Crystal & Space group & System & Theory & Remark & Result & observed \\
\hline
SrPb & Cmcm & (010) surface, 6.1 Å film & PBEsol & - & surface energy 0.36 J/m² & - \\
GaAlB$_{2}$N$_{4}$ & #8 & Mg replacing Ga, sublattice concentration 1/4 & PBEsol & - & substitution energy 1.45 eV & - \\
C$_{2}$Si & #156 & - & non-SCC DFTB (tight binding) & - & volume 9.2 Å³ per atom & - \\
D022 VAl$_{3}$ & - & In replacing Al (site 1 of 2), sublattice concentration 1/27 & r2SCAN+SOC & doubtful: it includes the strain energy of another functional's geometry & substitution energy 1.20 eV & - \\
Hf$_{3}$SSe$_{5}$ & #146 & ultrathin sheet, 1L & rev-vdW-DF2 & - & hole mass (harmonic mean over directions) 0.189 m_e & - \\
Mo$_{6}$SbS$_{8}$ & #148 & neutral O interstitial, periodic cell with 30 atoms & PBEsol & - & largest shift of a host atom 0.512 Å & - \\
TaNb$_{2}$VO$_{10}$ & #81 & neutral Ta antisite on the Nb site, 28-atom supercell, elemental reference states & PBEsol & doubtful & formation energy -0.56 eV & - \\
ScInAlAs3 & P3m1 & - & r²SCAN & - & density of states within about 0.4 eV of the Fermi level 0.233 states/eV per atom & - \\
SnSi$_{2}$(1 1 0) surface & #139 & thickness t = 4.7 Å & MACE-MPA-0 (machine-learned potential) & - & surface energy 0.45 J/m² & - \\
MgO & - & (110)-oriented slab, approximately 10 Å thick, with Ni on the outermost Mg sites & PBEsol & - & density of states within about 0.2 eV of the Fermi level 0.313 states/eV per atom; spin polarisation near the Fermi level -95.86 %; largest spin moment on one atom 1.426 μB & - \\
SiGe3S4Se4 & P1 & - & LDA & - & density 4.064 g/cm³; mean distance to the nearest neighbour 2.229 Å; lattice constant a 6.040 Å; lattice constant b 6.062 Å; lattice constant c 7.807 Å; mean distance from Ge to its 4 nearest neighbours 2.304 Å & - \\
CuAu-type NaBi & - & Ge replacing Bi, Ge doping level: 25% & TPSS & - & density of states within about 0.4 eV of the Fermi level 0.336 states/eV per atom & - \\
TiVS$_{4}$ & #10 & - & PBE+D3(BJ) & - & lattice constant a 5.555 Å; lattice constant b 3.239 Å; lattice constant c 5.620 Å; density 3.729 g/cm³; mean distance to the nearest neighbour 2.358 Å; β of the conventional cell 90.02 ° & - \\
MgCdHgZnTe$_{4}$ & #82 & neutral Zn antisite on the Mg site, 32-atom supercell, elemental reference states & LDA & - & formation energy 0.91 eV & - \\
GaGeTe & - & neutral vacancy on the Ga sublattice in a sheet, periodic cell with 24 atoms & PBE & doubtful & net spin moment of the cell 0.333 μB; largest spin moment on one atom 0.064 μB & - \\
LiAl$_{3}$(1 0 0) surface & #139 & thickness t = 6.1 Å & PW91 & - & density of states within about 0.2 eV of the Fermi level 0.347 states/eV per atom & - \\
ZnSnAsP & #9 & - & PBEsol & - & volume 23.6 Å³ per atom & - \\
TiAl(11-20) surface & #187 & thickness t = 5.7 Å & PBEsol & - & density of states within about 0.2 eV of the Fermi level 0.687 states/eV per atom & - \\
FeW3 & Fm-3m & - & SCAN & - & net magnetic moment 0.51 μB per atom & - \\
CuInSSe & R3m & - & PBE & - & lowest optical phonon at the zone centre (negative if imaginary) 39.36 cm⁻¹ & - \\
NaLiTi2O4 & C2/m & (010) surface, 5.8 Å film & PBEsol & - & density of states within about 0.2 eV of the Fermi level 0.372 states/eV per atom & - \\
CsCl-type RuAl & - & - & PBE & - & volume 13.6 Å³ per atom & volume 13.39 Å³/atom (diffraction) \\
GeSiN2O & Cc & - & LDA & - & calculated smallest direct gap 3.931 eV & - \\
PbCdTe$_{2}$ & #166 & - & PET-OMat-S (machine-learned potential) & - & elastic constant C44 16.48 GPa & - \\